First-principles data

PBE+U run on spinel Cr₂ZnS₄ (No. 227) finished: average volume per atom = 18 A^3/atom [expt.: volume 17.72 Å³/atom (diffraction)]
LAK run on wurtzite-derived Zn₂PN₃ finished: average volume per atom = 11 A^3/atom
revPBE run on FeB-type ZrSi finished: average volume per atom = 18 A^3/atom [expt.: volume 17.41 Å³/atom (diffraction)]
rev-vdW-DF2 run on FeKO₂ (No. 61) finished: average volume per atom = 15 A^3/atom [expt.: volume 15.55 Å³/atom (diffraction)]
vdW-DF3-opt2 run on Cr₅Si₃ (No. 140) finished: average volume per atom = 12 A^3/atom [expt.: volume 12.18 Å³/atom (diffraction)]
DFT-PBE run on H₄B₂O₄ (No. 14) (remark: it relaxed far from the starting structure) finished: average volume per atom = 12 A^3/atom [expt.: volume 8.98 Å³/atom (273 K, diffraction)]
MS2 run on hexagonal GaPtMn finished: average volume per atom = 15 A^3/atom [expt.: volume 15.08 Å³/atom (diffraction)]
PBE+U run on Cr₂K₃P₃S₁₂ (No. 14) (remark: it relaxed far from the starting structure) finished: average volume per atom = 29 A^3/atom [expt.: volume 26.15 Å³/atom (diffraction)]
DFT-r2SCAN run on marcasite-type FeSe₂ (No. 58) finished: average volume per atom = 16 A^3/atom [expt.: volume 16.61 Å³/atom (diffraction)]
rVV10 run on demicheleite-(Br) (BiSBr) finished: average volume per atom = 28 A^3/atom [expt.: volume 26.00 Å³/atom (diffraction)]
vdW-DF2 run on Ni₂B (No. 140) finished: average volume per atom = 9 A^3/atom [expt.: volume 8.82 Å³/atom (diffraction)]
vdW-DF-cx run on LiCsSO₄ (No. 62) finished: average volume per atom = 16 A^3/atom [expt.: volume 16.19 Å³/atom (diffraction)]
rev-vdW-DF2 run on L12 Rh₃Zr finished: average volume per atom = 15 A^3/atom [expt.: volume 14.68 Å³/atom (diffraction)]
DFT-PBEsol run on C15 GdFe2 (Fd-3m) finished: average volume per atom = 15 A^3/atom
HSE06+D3 run on K (Im-3m) finished: average volume per atom = 68 A^3/atom [expt.: volume 75.62 Å³/atom (diffraction)]
PET-OMATPES (a learned potential that was trained on r²SCAN), at its own relaxed structure and not DFT's run on cubic Na₂S finished: average volume per atom = 23 A^3/atom [expt.: volume 23.39 Å³/atom (diffraction)]